Computed values

Q: What does isotropic Eliashberg theory in r2SCAN give for ScTi2AlC (P4/mbm)?
A: The T_c obtained from the isotropic Eliashberg equations with the r²SCAN functional is 0.1 K.

Q: What does r2SCAN+rVV10 give for Y4CI5 (C2/m)?
A: The ρ is 5.45 g/cm3, the ΔE vs. competing phases is -12 meV/atom, the crystal binding energy relative to isolated atoms is 4.54 eV per atom and the density of states at the Fermi energy is 0.43 per eV per atom.

Q: What does HSE06 give for NaBeF3 (Cc)?
A: The calculated smallest valence-to-conduction band separation at the same k-point is 9.62 eV.

Task: estimate the the Bethe-Salpeter equation (on r2SCAN's bands) result for CdBrCl (R3m).
Answer: Bethe-Salpeter binding energy E_b of the first singlet exciton 0.440 eV, splitting between the lowest singlet and the lowest bright exciton 0.000 meV, total oscillator strength f_tot of the first bright exciton 1.23 per nm³ and singlet–triplet energy gap ΔE_ST 89.7 meV

Q: What does r2SCAN+D4 give for GaTeI (Pnnm)?
A: The electron effective mass for density of states calculations is 0.98 m_e, the smallest splitting between the lowest and next conduction bands near the conduction band minimum is 0.00 eV, the smallest principal value of the conduction-band effective mass tensor is 0.23 m_e, the effective electron mass m_n* in the direction of largest mass is 1.35 m_e, the energy separation to the next conduction band at the CBM is 0.12 eV and the hole density-of-states effective mass is 2.29 m_e.

Task: estimate the r2SCAN result for TlLaSiS4 (P2_1).
Answer: magnetization M 0.0 μB/atom

Experimentally, Ba3(PO4)2 (R-3m) has a highest zone-centre phonon of 1043 cm⁻¹ (powder, Raman).
Q: What does r2SCAN give for mazorite (Ba3(PO4)2) (remark: without LO-TO splitting)?
A: The ω_max(Γ) is 1044 cm-1.

Task: estimate the r2SCAN result for AgSiAsTe (Pca2_1).
Answer: magnetization M 0.0 μB/atom

Task: estimate the r2SCAN+rVV10 result for Sc2Te3 (R-3c) (without spin polarization).
Answer: calculated VBM–CBM gap 0.6 eV

Measurements on ZrBr2 (phase not stated) find a density of 5 g/cm³.
Task: estimate the r2SCAN+rVV10 result for ZrBr2 (C2/m).
Answer: ρ 5.36 g/cm3, ΔE vs. competing phases 13 meV/atom and crystal binding energy relative to isolated atoms 4.48 eV per atom

Task: estimate the PBEsol result for BaGe2F (P4/nmm) (wavelength: 633, thickness: 10).
Answer: lowest principal plasma energy 0.33 eV, reflectivity R(λ = 633 nm) 28 %, Q_LSP (−ε′/ε″) at 633 nm 0.00, lightness L* 64, colour coordinate a* -2 and b* value -12

Task: estimate the r2SCAN result for Cd5(BO3)3Br (Cm).
Answer: atomic volume 13 Å³ per atom

Q: What does r2SCAN give for NiGa (P2_13)?
A: The magnetization M is 0.0 μB/atom.

Q: What does r2SCAN give for half-Heusler LiMgBi?
A: The magnetization M is 0.0 μB/atom.

Q: What does PBEsol give for Nb8MoC8 (P-31m) (wavelength: 633, thickness: 10)?
A: The mean absorption cross section per unit volume of a small sphere in water at wavelengths from 400 to 700 nm is 16.9 μm² per μm³, the mean absorption cross section per unit volume of a small sphere in water at wavelengths from 700 to 1350 nm is 4.1 μm² per μm³ and the average interband ε_2 from 800 to 2500 nm is 55.0.

Q: What does r2SCAN+rVV10 give for PdBe5 (F-43m)?
A: The atomic volume is 9 Å³ per atom.

Q: What does r2SCAN give for NaSiAs (P6_3mc)?
A: The calculated VBM–CBM gap is 0.8 eV.

Task: estimate the HSE06 result for ZrSn2O6 (Cmmm).
Answer: calculated VBM–CBM gap 3.3 eV

Q: What does the Bethe-Salpeter equation (on r2SCAN's bands) give for RbKCl2 (Fm-3m)?
A: The Bethe-Salpeter binding energy E_b of the first singlet exciton is 0.867 eV, the splitting between the lowest singlet and the lowest bright exciton is 0.000 meV, the energy spacing from the lowest singlet exciton (S_1) to the first nondark one is 0.000 meV, the total oscillator strength f_tot of the first bright exciton is 11.34 per nm³, the oscillator strength of the first bright exciton along its strongest polarization direction is 11.3 per nm³ and the singlet–triplet energy gap ΔE_ST is 163.3 meV.

Q: What does r2SCAN give for LaRhS3 (Cmcm)?
A: The magnetization M is 0.0 μB/atom.

When ZnAl2S4 (Fd-3m) is measured, the band gap is 3.5 eV (single crystal, 300 K, optical absorption edge).
Q: What does HSE06 give for ZnAl2S4 (I-4)?
A: The calculated VBM–CBM gap is 4.3 eV.

Task: estimate the r2SCAN result for Sr2AsCl (C2/c).
Answer: magnetization M 0.0 μB/atom

Task: estimate the r2SCAN result for SrCdC4 (Fmmm).
Answer: magnetization M 0.0 μB/atom

Task: estimate the HSE06 result for CdAlBO4 (I-4).
Answer: calculated smallest valence-to-conduction band separation at the same k-point 5.31 eV

Q: What does r2SCAN give for Sr3CaNb2O9 (P-3c1)?
A: The ΔE_f is -3.2 eV per atom.

Task: estimate the r2SCAN result for Sc2Pt (Pnma).
Answer: ΔE_f -1.0 eV per atom

Q: What does PBEsol, for the best-conducting or the mean polarisation give for Pt3Ga5As (I-4m2) (wavelength: 633, thickness: 10)?
A: The lowest plasmon energy ħω_p (highest-conductivity or averaged polarization) is 14.76 eV.

Q: What does r2SCAN+rVV10 give for SrPb2Se3 (P-3m1) (remark: without LO-TO splitting)?
A: The ω_max(Γ) is 169 cm-1.

Task: estimate the r2SCAN result for KGe (Cmcm).
Answer: magnetization M 0.0 μB/atom

Task: estimate the r2SCAN+rVV10 result for Li2Tl2Sn7Se9 (Imm2).
Answer: atomic volume 26 Å³ per atom

Q: What does r2SCAN+rVV10 give for BiB3S6 (P-6c2)?
A: The magnetization M is 0.0 μB/atom.

Q: What does at 0 K, r2SCAN+rVV10 give for SbAs3S6 (Pc)?
A: The largest linear electro-optic coefficient at constant strain is 3.71 pm/V, the maximum n³r (clamped) is 74.4 pm/V and the n³r^S/ε in the optimum orientation (ε ∥ applied field) is 6.47 pm/V.